Computed values

[r²SCAN+rVV10] Li2TeCl6 in P-31m: volume = 22.0 Å³/atom
[r2SCAN meta-GGA] ZrTi2N in Cmmm: volume = 15.1 Å³/atom
[r2SCAN meta-GGA] In17NbSe27 in P1: volume = 27.2 Å³/atom
[r²SCAN+D4] Te2SeO7 in Pmn21: volume = 15.2 Å³/atom
[r2SCAN meta-GGA] AlCr4Te8 in F-43m: volume = 27.9 Å³/atom
[r2SCAN meta-GGA] BiPt2Te3 in P-3m1: volume = 26.0 Å³/atom
[r2SCAN meta-GGA] Ag2BiCuO4 in P1: volume = 14.3 Å³/atom
[r²SCAN+U] NiNb2O6 in P4_2/mnm: volume = 11.3 Å³/atom [measured: NiNb2O6 (Pbcn): volume = 11.09 Å³/atom (diffraction)]